compound, space group, system, functional, remark, volume [Å3/atom], experimental value
W2P3, "C2/m, #12", -, DFT (r2SCAN), -, 15.6, -
ScGa3Al3N7, Cm, -, DFT-PBEsol, -, 11.4, -
Mg2Sc2Pt3, R-3m, +3% biaxial strain in the (0001) plane, DFT-PBEsol, -, 18.9, -
Ba2CdBi2, Cmc21, -, PET-OMat-S (machine-learned potential), -, 41.3, -
ThSi2-type YSi2, -, -, DFT (LDA), -, 18.4, YSi2 (P6/mmm): volume = 17.53 Å³/atom (diffraction)
Ni4Au2CuAgPb8, C2/m, at 2 GPa, DFT-PBEsol, -, 20.3, -
MoRu4Al3, "Pmmm, #47", -, PET-MAD-S 1.6 (machine-learned potential), -, 13.7, -
Ga2Al3N5, I4/mmm, -, SevenNet-0 (machine-learned potential), -, 8.8, -
WAg2Ni2, "C2/m, #12", -, DFT-PBEsol, -, 13.8, -
Y2Ni2O7, "Fd-3m, #227", -, LDA+U, -, 10.2, -
Ge3Si6C5, "R3m, #160", at 2 GPa, r2SCAN+rVV10, -, 12.6, -
Al4Si2SeS, "C2, #5", -, WC, -, 22.4, -
In3Ga4P4As3, "R3m, #160", -4.5% biaxial strain in the (0001) plane, hybrid DFT (HSE06), -, 22.2, -
PtTe, P63/mmc, -, MACE-MPA-0 (machine-learned potential), -, 22.6, volume = 19.93 Å³/atom (diffraction)
In4PAsBiSb, "Pm, #6", -, DFT-PBEsol, -, 31.3, -
MgCd2HgTe4, "P3m1, #156", P3m1 order with 30% unlike pairs, hybrid DFT (HSE06), -, 35.0, -
Sr2NbN3, "C2/c, #15", -1% biaxial strain in the (001) plane, SevenNet-0+D3(BJ) (machine-learned potential), -, 17.2, -
CuGaTi2O6, "R3, #146", -3.6% biaxial strain in the (10-10) plane, MACE-MPA-0 (machine-learned potential), -, 10.2, -
Ti3Mo5, "P4/mmm, #123", -, EAM (force field), -, 16.2, -
W2CrMn, "Fm-3m, #225", -, SevenNet-l3i5 (machine-learned potential), -, 13.3, -
Ge7Si6C3, "R3m, #160", at 12 GPa, DFT-PBEsol, -, 15.5, -
Zr5CrN6, "C2/m, #12", -, hybrid DFT (HSE06), not the ground state, 11.4, -
WMo2S2Se2Te2, "P3m1, #156", -3% biaxial strain in the (0001) plane, rVV10, -, 21.5, -
InGaB4As6, "Cm, #8", -, DFT (r2SCAN), -, 17.0, -